Computed values

According to DFT-PBE, orthorhombic nickel monosilicide (NiSi) (Pmmn, No. 59) ((001) in-plane biaxial strain of +3.6%, no out-of-plane cell relaxation) has a density of states within about 0.2 eV of the Fermi level of 0.316 states/eV per atom, a mean Fermi velocity of 5.475 10⁵ m/s, an energy relative to the unstrained cell of 31.26 meV/atom and a mean in-plane stress, positive in tension of 11.03 GPa.

At the DFT-PBEsol level, cubic perovskite lanthanum aluminate shows a calculated smallest direct gap of 3.505 eV. When LaAlO3 (R-3c) is measured, the band gap is 5.6 eV (single crystal, optical measurement).